DFT results

## cubic Zr₂TiAl (Fm-3m), Ta dopant on a Zr site, sublattice concentration 1/16
HSE06 results
mean density of states in a window of roughly ±0.4 eV centred on E_F: 0.480 states/eV per atom
spin polarization near the Fermi level: -31.77 %
maximum atom-resolved spin moment: 1.869 μB

## orthorhombic Ba₆Zn₂HgIn₃ (Immm)
LDA results
mean density of states in a window of roughly ±0.4 eV centred on E_F: 0.716 states/eV per atom

## monoclinic Sc₂TiRu₃Si₃ (Cm)
PBEsol results
remark: doubtful: it relaxed to a cell whose proportions differ from the given one's by over 8%
mean density of states in a window of roughly ±0.4 eV centred on E_F: 0.432 states/eV per atom

## orthorhombic ordered CrW₀.₅Mo₀.₅C₂ (Pmm2)
BEEF-vdW results
mean density of states in a window of roughly ±0.4 eV centred on E_F: 0.303 states/eV per atom

## tetragonal AuCu₂Zn (P4/mmm), neutral antisite Cu on the Zn sublattice, 32-atom simulation cell
r2SCAN+SOC results
mean density of states in a window of roughly ±0.4 eV centred on E_F: 0.291 states/eV per atom

## Si8C7Ge (Amm2), neutral Ge-on-Si antisite (site 1 of 4), 32-atom cell
PBEsol results
mean density of states in a window of roughly ±0.4 eV centred on E_F: 0.039 states/eV per atom

## orthorhombic TiMnPdCd (Pmmm)
r2SCAN-L results
remark: doubtful
mean density of states in a window of roughly ±0.4 eV centred on E_F: 0.773 states/eV per atom
spin polarization near the Fermi level: -37.90 %
maximum atom-resolved spin moment: 2.895 μB

## orthorhombic Ti₃Mo₁₃ (Amm2), Hf dopant on a Ti site (next to 12 Mo and 2 Ti), sublattice concentration 1/6
PBEsol results
mean density of states in a window of roughly ±0.4 eV centred on E_F: 0.609 states/eV per atom

## trigonal Hf₃Ta₂NbC₆ (P3m1), Sc dopant on a Hf site (site 2 of 3), sublattice concentration 1/9
r2SCAN+SOC results
mean density of states in a window of roughly ±0.4 eV centred on E_F: 0.238 states/eV per atom

## hexagonal Ru₂B₃ (P6₃/mmc), Cr dopant on a Ru site, sublattice concentration 1/16
AM05 results
mean density of states in a window of roughly ±0.4 eV centred on E_F: 0.231 states/eV per atom

## trigonal Y₃IrPdAgIn₃ (P3), Sn dopant on an In site, sublattice concentration 1/9
r2SCAN-L results
mean density of states in a window of roughly ±0.4 eV centred on E_F: 0.512 states/eV per atom

## cubic Rb₂LaOsO₆ (Fm-3m)
r2SCAN+SOC results
mean density of states in a window of roughly ±0.4 eV centred on E_F: 0.409 states/eV per atom

## Y5Ge6 (Cmmm), Sb substituting for Ge (9-fold site), 1 in 18
PBEsol results
mean density of states in a window of roughly ±0.4 eV centred on E_F: 0.438 states/eV per atom

## tetragonal SrPdSb (I4₁md)
r2SCAN results
mean density of states in a window of roughly ±0.4 eV centred on E_F: 0.424 states/eV per atom

## monoclinic CuIn₂S₂Se₂ (C2), Br dopant on a Se site, sublattice concentration 1/10
PBEsol results
mean density of states in a window of roughly ±0.4 eV centred on E_F: 0.553 states/eV per atom

## SrMg2Sn2 (P4/nmm), neutral Sn-on-Mg antisite (5-fold site), 30-atom cell
HSE06 results
mean density of states in a window of roughly ±0.4 eV centred on E_F: 0.192 states/eV per atom

## beta-MoGe₂ (I4/mmm), Mn dopant on a Ge site, x_Mn = 10%
HSEsol results
mean density of states in a window of roughly ±0.4 eV centred on E_F: 0.223 states/eV per atom
spin polarization near the Fermi level: 46.45 %
total magnetic moment per cell: 3.316 μB
maximum atom-resolved spin moment: 4.150 μB

## Heusler NbNi₂Sn, Ga dopant on a Sn site, sublattice concentration 1/8
WC results
remark: doubtful
mean density of states in a window of roughly ±0.4 eV centred on E_F: 0.625 states/eV per atom

## rhombohedral TiTa₄ (R-3m)
rev-vdW-DF2 results
mean density of states in a window of roughly ±0.4 eV centred on E_F: 1.504 states/eV per atom

## ScHfPd6 (P4/mmm), Cd substituting for Pd (next to 4 Hf and 8 Pd), 1 in 24
r2SCAN results
remark: doubtful: the average over energy may be far from the value at the Fermi level itself, and can even change the other way
mean density of states in a window of roughly ±0.4 eV centred on E_F: 0.154 states/eV per atom

## monoclinic Pd₃NiSn₆ (P2₁/c), neutral interstitial Sn, 40-atom simulation cell
r2SCAN results
mean density of states in a window of roughly ±0.4 eV centred on E_F: 0.376 states/eV per atom

## tetragonal Pd₃NiCu₂ (P4/mmm)
r2SCAN results
mean density of states in a window of roughly ±0.4 eV centred on E_F: 0.695 states/eV per atom
spin polarization near the Fermi level: -48.80 %
maximum atom-resolved spin moment: 1.050 μB

## orthorhombic Ca₅Cu₂In (Fmmm), Mg dopant on an In site, sublattice concentration 1/4
HSE06 results
mean density of states in a window of roughly ±0.4 eV centred on E_F: 0.532 states/eV per atom

## U4ReOsAl6 (P-3m1)
mBEEF results
mean density of states in a window of roughly ±0.4 eV centred on E_F: 1.317 states/eV per atom
spin polarization near the Fermi level: 67.35 %
maximum atom-resolved spin moment: 2.439 μB

## trigonal ordered SnS₁.₂₅Te₀.₇₅ (P3m1)
rVV10 results
mean density of states in a window of roughly ±0.4 eV centred on E_F: 0.381 states/eV per atom

## tetrataenite (NiFe)
PBEsol results
mean density of states in a window of roughly ±0.4 eV centred on E_F: 0.834 states/eV per atom
spin polarization near the Fermi level: -20.32 %
maximum atom-resolved spin moment: 2.562 μB
experiment: NiFe (alloy, Fm-3m): ordered moment = 2.6 μB (for Fe, neutron diffuse scattering)

## tetragonal Nb₄Pd₅ (I4/mmm), neutral Nb monovacancy, 27-atom simulation cell
r2SCAN results
mean density of states in a window of roughly ±0.4 eV centred on E_F: 0.799 states/eV per atom

## W2Ag2CuAl3 (P4mm), neutral Cu-on-Ag antisite, 32-atom cell
rMS-RPBEl results
mean density of states in a window of roughly ±0.4 eV centred on E_F: 0.594 states/eV per atom

## RuO2 (Pa-3), Gd substituting for Ru, 1 in 8
TM results
mean density of states in a window of roughly ±0.4 eV centred on E_F: 0.573 states/eV per atom
spin polarization near the Fermi level: 1.57 %
total magnetic moment per cell: 6.737 μB
maximum atom-resolved spin moment: 6.698 μB

## Pd12InSb3 (P4/mmm)
r2SCAN results
mean density of states in a window of roughly ±0.4 eV centred on E_F: 0.438 states/eV per atom

## tetragonal Sc₄AuGa₃ (P4/mmm), neutral antisite Au on the Ga sublattice (site 2 of 2), 32-atom simulation cell
HISS results
mean density of states in a window of roughly ±0.4 eV centred on E_F: 0.382 states/eV per atom

## TbNi4Au (F-43m), neutral Ni-on-Au antisite, 24-atom cell
r2SCAN results
mean density of states in a window of roughly ±0.4 eV centred on E_F: 1.193 states/eV per atom
spin polarization near the Fermi level: -55.63 %
total magnetic moment per cell: 30.52 μB
maximum atom-resolved spin moment: 5.895 μB